First-principles data

Crystal; Symmetry; System; Method; Remark; Result; experiment
SiGe; Pmma; +3.6% [001] uniaxial strain; DFT-PBE; -; volume 22.3 Å^3/atom; -
Zn₅Mg₃O₈; P3m1; P3m1 ordered phase, 12% dissimilar pairs; DFT-PBEsol; -; formation enthalpy -1.92 eV/atom; -
B2 lithium auride; -; -; DFT-PBE; -; "lattice parameter a 3.127 angstrom; theoretical density 11.08 g/cm³; average distance from each atom to its closest neighbor 2.708 angstrom"; -
Ti₂ZrPb₃O₉; Cm; biaxial ε∥ = -0.5%, (001) plane; DFT-PBEsol; -; "distance from zirconium to the furthest atom in its first coordination sphere 2.286 angstrom; strain along the (001) plane normal 0.292 %"; -
Y2InN3; P-3m1; -; DFT-PBEsol; doubtful: it includes the strain energy of another functional's geometry; formation enthalpy -1.21 eV/atom; -
MnRuGd₂O₆; Fm3̄m; -; HSE03; -; maximum local spin moment 6.963 μB; -
SiCO₄; P4/nbm; -; DFT (LDA); -; me* 0.31 m0; -
Cu3TeS3Cl; R3m; -0.5% biaxial strain in the (11-20) plane; DFT-PBE; -; "lattice parameter a 7.421 angstrom; unit-cell edge length c 10.27 angstrom; theoretical density 4.556 g/cm³; average distance from each atom to its closest neighbor 2.327 angstrom; minimum distance from Cu to its nearest neighbors 2.282 angstrom; distance from copper to the furthest atom in its first coordination sphere 2.472 angstrom"; unstrained Cu3TeS3Cl (R3m): a = 7.361, c = 10.401 Å (293 K, diffraction)
SnSSe; Cc; -; GLLB-SC; doubtful; harmonic mean of the directional hole effective masses 0.679 m0; -
Al₄N₃Cl₃; -; two-dimensional structure; HSE06@PBE; -; theoretical direct band gap 4.626 eV; -
FeMoPBi; P3m1; +2.25% [0001]/[11̄00] shear strain; DFT-PBE; -; "density of states at the Fermi energy 1.049 states/eV per atom; Fermi velocity averaged over the Fermi surface 2.189 10⁵ m/s; spin polarization near the Fermi level -46.03 %; maximum local spin moment 1.207 μB"; -
C15 CaNi2; Fd-3m; -1.2% biaxial strain in the (001) plane; DFT (LDA); -; volume 13.9 Å^3/atom; -
SnSi2Ge3; I-4m2; -; TPSS; -; theoretical direct band gap 0.212 eV; -
HfMoP₂; P3̄m1; +2.4% [112̄0] uniaxial strain; DFT-PBE; -; "lattice parameter a 3.327 angstrom; unit-cell edge length c 6.702 angstrom; theoretical density 8.578 g/cm³; average distance from each atom to its closest neighbor 2.522 angstrom; minimum distance from Mo to its nearest neighbors 2.489 angstrom; distance from molybdenum to the furthest atom in its first coordination sphere 2.499 angstrom"; -
MoWTaC₃; R3; -; DFT-PBEsol; -; ρ0λ along c 11.40 10⁻¹⁶ Ω m²; -
L12 trinickel silicide; -; (111)-plane biaxial strain: +3.6%, cell clamped out of plane; DFT-PBEsol; -; theoretical band gap Eg 0.00 eV; unstrained Ni3Si (Pm-3m): band gap = 0 eV (metallic, no gap)
Ru3Si; Fm-3m; on the lattice of Fe3Si; WC; -; "average DOS within approximately ±0.2 eV of the Fermi level 1.276 states/eV per atom; Fermi velocity averaged over the Fermi surface 2.655 10⁵ m/s"; -
Al₂Cd₃Ge₃C₂; P6̄m2; P = 3 GPa; DFT-PBEsol; -; average DOS within approximately ±0.2 eV of the Fermi level 0.420 states/eV per atom; -
SnO; -; sheet, +4% uniaxial strain along a shortest lattice vector; rSCAN; -; conduction band minimum below the vacuum level 2.52 eV; -
delta2-molybdenum mononitride; -; -; optB88-vdW; -; "average DOS within approximately ±0.2 eV of the Fermi level 0.492 states/eV per atom; Fermi velocity averaged over the Fermi surface 6.663 10⁵ m/s"; -
cubic perovskite lead titanate; -; -; DFT (LDA); -; bulk modulus 205 GPa; PbTiO3 (tetragonal perovskite, P4mm): bulk modulus = 82.4 GPa (Birch-Murnaghan fit, K0' assumed 4.0, X-ray diffraction compression)
ReMo₂WS₈; P6̄m2; -; PBE+D3(BJ); -; "lattice parameter a 3.147 angstrom; unit-cell edge length c 24.00 angstrom; theoretical density 6.602 g/cm³; average distance from each atom to its closest neighbor 2.400 angstrom; minimum distance from Mo to its nearest neighbors 2.399 angstrom; distance from molybdenum to the furthest atom in its first coordination sphere 2.401 angstrom"; -
C; Fd-3m; -; DFT (r2SCAN); -; "isotropic shear modulus μ (Hill approximation) 548.6 GPa; Young's modulus E in the Hill approximation 1175 GPa; elastic constant C11 1115 GPa; elastic constant C12 126.0 GPa; elastic constant C44 588.0 GPa"; shear modulus = 536 GPa (diamond, isotropic-solid value), Young's modulus = 1200 GPa (diamond, natural diamond), C11 = 1076.4 GPa (cubic, 298 K), C12 = 125 GPa (diamond, single crystal, 298 K, adiabatic), C44 = 576.8 GPa (diamond structure)
GaAlCu₆; Pmm2; fixed Cu₆AlSn cell; r²SCAN+D3(BJ); -; theoretical band gap Eg 0.00 eV; -